Simulation summary

Formula & Symmetry & Functional & Average volume per atom [Å^3/atom] & experimental value \\
\hline
RbCeTe2 & R-3m & r²SCAN+rVV10 & 40 & volume = 39.57 Å³/atom (diffraction) \\
Lu2Ni2Pb & Cmmm & r2SCAN & 20 & - \\
NbTaC$_{2}$ & R$\bar{3}$m, No. 166 & r2SCAN & 11 & - \\
Lu$_{2}$PbO$_{2}$ & I4/mmm, No. 139 & r2SCAN & 19 & - \\
NiSc$_{2}$Si & Amm2, No. 38 & r²SCAN+rVV10 & 17 & - \\
pyrite-type MgTe$_{2}$ & - & r²SCAN+rVV10 & 29 & volume = 28.89 Å³/atom (diffraction) \\
Bi$_{2}$Pd$_{3}$Sr & C2/m, No. 12 & r2SCAN & 23 & - \\
Al$_{5}$Co$_{6}$Fe & Cmmm, No. 65 & r2SCAN & 11 & - \\
FeCuBi$_{2}$O$_{6}$ & R3, No. 146 & HSE06 & 12 & - \\
Ni$_{2}$Fe$_{5}$ & I4/mmm, No. 139 & r2SCAN & 11 & - \\
Sn$_{15}$GaO$_{32}$ & Fmmm, No. 69 & B3LYP & 12 & - \\
PdNiSi & P$\bar{6}$2m, No. 189 & r2SCAN & 12 & - \\